Simulation summary

[PBEsol] Cs2AgIrCl6 (No. 225): lowest optical phonon at the zone centre (negative if imaginary) = 51.01 cm⁻¹
[PBEsol] ZnO (I4/m): formation energy = -1.4 eV/atom; vs expt.: ZnO (P63mc): formation enthalpy = -348.28 kJ/mol (298.15 K)
[SevenNet-0 (machine-learned potential)] RbLiSO4 (F-43m) (remark: without LO-TO splitting): highest zone-center phonon frequency = 1070 cm-1
[r2SCAN] CsRbK2ZnAs2 (No. 160): lowest optical phonon at the zone centre (negative if imaginary) = 28.56 cm⁻¹
[r2SCAN] ZnMoN2 (P63mc), +3% biaxial strain in the (10-10) plane, other dimensions held (remark: without LO-TO splitting): highest zone-center phonon frequency = 775 cm-1
[PBEsol] WNi2Al (No. 123): resistivity times mean free path, ρλ (mean over directions) = 6.593 10⁻¹⁶ Ω m², resistivity times mean free path, ρλ (in the basal plane) = 5.658 10⁻¹⁶ Ω m², resistivity times mean free path, ρλ (along c) = 9.845 10⁻¹⁶ Ω m², Poisson's ratio (Hill average) = 0.312, longitudinal speed of sound in a polycrystal = 5.610 km/s, transverse speed of sound in a polycrystal = 2.930 km/s
[WC] CdLaZnIn2 (No. 107): formation energy = -0.4 eV/atom
[PET-OMAD-S (machine-learned potential)] Hf3Au2 (I4/mmm): lowest optical phonon at the zone centre (negative if imaginary) = 79.47 cm⁻¹
[r2SCAN+D3(BJ)] KH4WNS4 (No. 82) (remark: doubtful): hole mass (harmonic mean over directions) = 2.978 m_e
[r2SCAN] GdGa3O6 (No. 146), uniaxial strain ∥ [0001]: +2.4%: lowest optical phonon at the zone centre (negative if imaginary) = 126.2 cm⁻¹
[optB88-vdW] beta-Sn (No. 141), uniaxial strain ∥ [100]: +1.5%: calculated band gap = 0.0 eV; vs expt.: unstrained Sn (I41/amd): band gap = 0 eV (a metal, no gap)
[MACE-MPA-0 (machine-learned potential)] BaYZn2Ge2 (No. 164): bulk modulus = 52 GPa
[PBEsol] NaLiBe2Sb2 (No. 164): volume = 19 Å³/atom
[optB86b-vdW] CrSe (No. 194) (remark: not the ground state): net magnetic moment = 1.7 μB/atom
[r2SCAN+SOC] BaCu4P2 (No. 65): formation energy = -0.5 eV/atom
[r2SCAN+rVV10] TaNb2Ga (No. 123): volume = 17 Å³/atom
[rev-vdW-DF2] Cs2Na2HfSe3S (No. 1) (remark: doubtful: it includes the strain energy of another functional's geometry): formation energy = -1.3 eV/atom
[MACE-MPA-0 (machine-learned potential)] La3SbBi2 (No. 164) (remark: without LO-TO splitting): highest zone-center phonon frequency = 136 cm-1
[HSE06+D3(BJ)] beta-HfNBr: volume = 18 Å³/atom; vs expt.: HfNBr (Pmmn): volume = 21.12 Å³/atom (diffraction)
[PBEsol] HfNi4Cu (No. 216): bulk modulus = 206 GPa
[PET-OMAD-S (machine-learned potential)] Ga2AlB3N2P4 (No. 8): lowest optical phonon at the zone centre (negative if imaginary) = 91.71 cm⁻¹
[LDA] Cd2Zn3SSe4 (No. 8): mean electron effective mass = 0.08 m_e
[HSE06] ScIn2Al (P4/mmm): bulk modulus = 72 GPa
[HSE06] Mn3PtN (No. 115): net magnetic moment = 0.0 μB/atom